[r2SCAN] KLiBe2As2 [P-3m1, #164]: average volume per atom = 18.9 A^3/atom
[r2SCAN+rVV10] Np2Se3S [Pmma, #51]: average volume per atom = 24.3 A^3/atom
[r2SCAN] CsCu3Se2 [R-3m, #166]: average volume per atom = 30.3 A^3/atom
[r2SCAN] KCr2Si2O8 [Cm]: average volume per atom = 9.9 A^3/atom
[PBE] LaNi2B2 [I4/mmm, #139]: average volume per atom = 13.6 A^3/atom
[r2SCAN+D4] I7Cl [P1]: average volume per atom = 44.5 A^3/atom
[vdW-DF-cx] SmO(OH) [P2_1/m, #11]: average volume per atom = 11.8 A^3/atom
[PBEsol] NaVTeO6 [P3, #143]: average volume per atom = 12.9 A^3/atom
[r2SCAN] CsRbTc2Cl6 [Fm-3m, #225]: average volume per atom = 28.6 A^3/atom
[r2SCAN] Li2NiGeO4 [Imma]: average volume per atom = 8.6 A^3/atom
[r2SCAN] Ruddlesden-Popper Sr3Fe2O7: average volume per atom = 12.3 A^3/atom [observed: Sr3Fe2O7 (P4/mmm): volume = 12.60 Å³/atom (diffraction)]
[vdW-DF-cx] Ba2LaN2 [P-3m1, #164]: average volume per atom = 26.3 A^3/atom
[r2SCAN] Ag2ZnGaS4 [I-4, #82]: average volume per atom = 21.3 A^3/atom
[PBE] CeAu4In2 [I4/mmm, #139]: average volume per atom = 21.5 A^3/atom
[r2SCAN+rVV10] MnGeN2 [Pna2_1, #33]: average volume per atom = 11.7 A^3/atom
[PBE] W2MnB2 [P4/mbm, #127]: average volume per atom = 10.7 A^3/atom [observed: volume = 10.58 Å³/atom (diffraction)]
[r2SCAN] Cs2Mn4SnTe3 [Amm2, #38]: average volume per atom = 32.7 A^3/atom
[r2SCAN+U] LiFeMoO4 [Imma, #74]: average volume per atom = 10.8 A^3/atom
[r2SCAN] Li2La2Co15 [R-3m, #166]: average volume per atom = 13.4 A^3/atom
[r2SCAN+D4] CN2S2F2 [Fmm2, #42]: average volume per atom = 15.6 A^3/atom
[r2SCAN] HfPd2CdSb2 [I-42d]: average volume per atom = 21.6 A^3/atom
[HSE06] scheelite-type CaZnF4: average volume per atom = 13.0 A^3/atom [observed: volume = 13.00 Å³/atom (diffraction)]
[r2SCAN] Cd4OF6 [P4_2/nmc, #137]: average volume per atom = 13.9 A^3/atom [observed: volume = 13.82 Å³/atom (293 K, diffraction)]
[r2SCAN] Mn2Rh4AlGe [P4/nmm]: average volume per atom = 13.6 A^3/atom